inverse spinel MgGa2O4 (space group P4122) by r²SCAN => total magnetic moment per atom 0.00 μB/atom
K2MnV2O7 (space group C2/c) by r2SCAN+rVV10 (remark: without scattering by spins) => κ_lat along the a axis at 300 K from the phonon Boltzmann equation in r2SCAN 1.37 W/mK, κ_lat,b (300 K, BTE, r2SCAN) 1.16 W/mK, phonon thermal conductivity along the c axis at 300 K from r2SCAN Boltzmann transport calculations 1.39 W/mK, mean κ_lat at 300 K with no phonon–isotope scattering (r2SCAN phonon BTE) 1.28 W/mK, largest eigenvalue of κ_lat (r2SCAN, phonon BTE, T = 300 K) 1.49 W/mK
HfGe2N4 (space group P4122) by HSE => calculated minimum direct band gap 1.69 eV, bandgap calculated with spin–orbit coupling (SOC) 1.65 eV, ρ_calc 8.19 g cm⁻³, ΔE vs. competing phases 224 meV atom⁻¹
MgI2 (space group Ibam) by HSE06+D3 => total magnetic moment per atom 0.00 μB/atom
Sc6C2O2N (space group C2/m), spin-orbit: if heavy by r²SCAN => r2SCAN resistivity of a square wire of width 8 nm at 300 K, including any spin-orbit correction 44.1 μΩ·cm
SrNbO3 (space group Pnma) by r²SCAN => minimum ħω_p over polarizations 4.63 eV, median-to-maximum ratio of the plasma frequencies along the three principal axes 0.99, solar absorptivity of a planar surface 36 %, daylight transmittance at a film thickness of 10 nm 97 %, −ε1/ε2 at 633 nm 3.77, optical reflectivity at a wavelength of 633 nm 77 %
LiMgAlF6 (space group P42nm) by r²SCAN => calculated E_gap 8.68 eV
CaPd3O4 (space group Pm-3n) by r²SCAN => ρ_calc 7.35 g cm⁻³, ΔE vs. competing phases -104 meV atom⁻¹, energy of cohesion 4.57 eV atom⁻¹, Fermi-level density of states 0.13 per eV per atom
YAu8Sc7S16 (01-15) (space group R-3m) by r²SCAN => E_surf 0.58 J/m^2
RhBe8Ga (space group R-3m) by r²SCAN => ρ_calc 4.37 g cm⁻³, ΔE vs. competing phases 118 meV atom⁻¹, energy of cohesion 4.00 eV atom⁻¹, Fermi-level density of states 0.21 per eV per atom
Li3UO3N (space group P63/mmc) by r²SCAN => calculated E_gap 1.09 eV
Tl2O (space group P-3m1) by rev-vdW-DF2 => formation energy -0.64 eV atom⁻¹; vs expt.: Tl2O (R-3m): formation enthalpy = -179 kJ/mol, or -0.617 eV per atom